Simulation summary

formula  space group  case  functional  remark  result  experimental value
CdAl₂O₄ (cadmium aluminate)  #160  -  WC  -  computed smallest valence-to-conduction band gap at the same k-point 2.045 eV  -
CF₅NS₂  #2  -  HSE06+D3  -  lattice constant a 4.842 Å; b 7.323 Å; cell length c 7.945 Å; ρ_calc 2.198 g/cm^3; average nearest-neighbor distance 1.492 Å; minimum first-shell distance around F 1.570 Å  a = 4.851, b = 7.407, c = 7.946 Å (single crystal, low-temperature single-crystal X-ray diffraction, on the paper's own axes)
SrFeBi₂O₆  #146  [0001] axis strained uniaxially by +2%  MS1  -  magnetic moment per atom 0.40 μB/atom  -
BeZn₃Se₂Te₂  #25  -  SG4  -  longitudinal sound speed in the polycrystalline material 4.236 km s⁻¹; aggregate shear-wave velocity VS 2.281 km s⁻¹; Debye temperature from elastic constants 264.5 K  -
Na₂InBiI₆  #146  -  DFT (PBEsol)  -  hole effective mass (harmonic mean over directions) 0.362 m₀  -
Y4Ag3Hg  P4/mmm  -  HSE06 hybrid DFT  -  computed electronic band gap 0.00 eV  -
KRuBi₂O₆  #146  -  GAM  doubtful  volume 16.4 A^3/atom  -
zinc-blende AlAs  F-43m  -1% biaxial strain in the (001) plane  DFT (PBEsol)  -  volume 22.7 A^3/atom  unstrained AlAs (F-43m): volume 22.67 Å³/atom (diffraction)
Sn3Ge3Se5Te  P4mm  +1.6% biaxial strain in the (001) plane, other dimensions held  DFT (PBEsol)  -  strain energy 5.715 meV atom⁻¹; mean biaxial stress (tension positive) 2.335 GPa  -
MoIrNi  P21/m  -0.5% biaxial strain in the (001) plane  HSEsol  -  DOS within ~0.2 eV of EF 0.530 states/eV per atom; strain energy 1.013 meV atom⁻¹; mean biaxial stress (tension positive) -2.399 GPa  -
CePt₂Al₃  #191  with the lattice vectors of CeNi₂Al₃  DFT-LDA  -  DOS within ~0.2 eV of EF 0.771 states/eV per atom  -
EuRh2  Fd-3m  -2.4% biaxial strain in the (001) plane  DFT (PBEsol)  -  computed electronic band gap 0.00 eV  -